{"formula": "Zr₂CoNi", "sg": "P2₁/m", "case": "12 GPa", "xc": "r²SCAN", "density of states N(E) averaged over approximately EF ± 0.2 eV [states/eV per atom]": 0.742}
{"formula": "ZrAuAl", "sg": "P6₃/mmc", "case": "uniaxial strain ∥ [11-20]: +3%", "xc": "DFT-LDA", "density of states N(E) averaged over approximately EF ± 0.2 eV [states/eV per atom]": 0.898}
{"formula": "diyttrium carbide electride", "case": "under biaxial strain of +1.6% in the (0001) plane", "xc": "GGA-PBEsol", "density of states N(E) averaged over approximately EF ± 0.2 eV [states/eV per atom]": 0.977, "mean Fermi velocity ⟨vF⟩ [10⁵ m/s]": 2.107, "strain-induced change in total energy [meV atom⁻¹]": 6.566, "⟨σ∥⟩ (tension positive) [GPa]": 2.842}
{"formula": "TaAu₅", "sg": "C2/m", "case": "3 GPa", "xc": "HSE", "density of states N(E) averaged over approximately EF ± 0.2 eV [states/eV per atom]": 0.322}
{"formula": "Sn₂SSeTe₂", "sg": "P3m1", "xc": "HSEsol", "density of states N(E) averaged over approximately EF ± 0.2 eV [states/eV per atom]": 0.229}
{"formula": "L12 Ni₃Ge", "case": "uniaxial strain ∥ [111]: +0.8%", "xc": "r²SCAN", "density of states N(E) averaged over approximately EF ± 0.2 eV [states/eV per atom]": 0.586, "mean Fermi velocity ⟨vF⟩ [10⁵ m/s]": 1.512, "strain-induced change in total energy [meV atom⁻¹]": 0.666, "uniaxial stress (tension positive) [GPa]": 2.377}
{"formula": "HfIrRhIn", "sg": "I-4m2", "xc": "HSE12s", "density of states N(E) averaged over approximately EF ± 0.2 eV [states/eV per atom]": 0.195, "mean Fermi velocity ⟨vF⟩ [10⁵ m/s]": 9.479}
{"formula": "ScCo₂Pb", "sg": "Fm-3m", "xc": "r²SCAN", "density of states N(E) averaged over approximately EF ± 0.2 eV [states/eV per atom]": 0.748, "mean Fermi velocity ⟨vF⟩ [10⁵ m/s]": 3.070, "spin polarisation in the vicinity of the Fermi level [%]": -35.54, "G_VRH [GPa]": 66.81, "VRH Young's modulus [GPa]": 165.1, "second-order elastic constant C11 [GPa]": 173.1}
{"formula": "BaY₂O₂", "sg": "I4/mmm", "xc": "DFT-LDA", "density of states N(E) averaged over approximately EF ± 0.2 eV [states/eV per atom]": 0.689}
{"formula": "Pd₇Zn", "sg": "Fm-3m", "xc": "MS2", "density of states N(E) averaged over approximately EF ± 0.2 eV [states/eV per atom]": 1.415}
{"formula": "YNiO3", "sg": "R-3c", "case": "on the lattice of LaNiO3", "xc": "GGA-PBEsol", "density of states N(E) averaged over approximately EF ± 0.2 eV [states/eV per atom]": 0.344, "spin polarisation in the vicinity of the Fermi level [%]": -26.64, "maximum local spin moment [μ_B]": 0.488, "measured": "unstrained YNiO3 (monoclinic distorted perovskite, insulating state, P21/c): ordered moment = 1.4 μB (powder, for Ni)"}
{"formula": "WV2", "sg": "Fd-3m", "xc": "MGGAC", "density of states N(E) averaged over approximately EF ± 0.2 eV [states/eV per atom]": 0.499}
{"formula": "Y₂RuPdZn", "sg": "Imm2", "xc": "r²SCAN", "density of states N(E) averaged over approximately EF ± 0.2 eV [states/eV per atom]": 0.512}
{"formula": "CoMoN2", "sg": "P63/mmc", "case": "on the lattice of CdMoN2", "xc": "optPBE-vdW", "density of states N(E) averaged over approximately EF ± 0.2 eV [states/eV per atom]": 0.675, "spin polarisation in the vicinity of the Fermi level [%]": -77.38, "maximum local spin moment [μ_B]": 2.349}
{"formula": "TiIrRhGa", "sg": "I-4m2", "xc": "r2SCAN+SOC", "density of states N(E) averaged over approximately EF ± 0.2 eV [states/eV per atom]": 0.261, "mean Fermi velocity ⟨vF⟩ [10⁵ m/s]": 6.779}
{"formula": "Zr₂TiCu", "sg": "P4/mmm", "xc": "WC", "density of states N(E) averaged over approximately EF ± 0.2 eV [states/eV per atom]": 0.783, "mean Fermi velocity ⟨vF⟩ [10⁵ m/s]": 3.103}